Task: estimate the PBE+D3(BJ) result for CdSnO2 (P4mm).
Answer: formation enthalpy -1.02 eV per atom

Measurements on FeCo2Ge (Fm-3m) find a formation enthalpy of -46.39 kJ/mol (powder, 298 K, high-temperature direct synthesis calorimetry).
Task: estimate the DFT (PBE) result for Heusler FeCo2Ge (Fm-3m) (remark: doubtful: it includes the strain energy of another functional's geometry).
Answer: formation enthalpy -0.12 eV per atom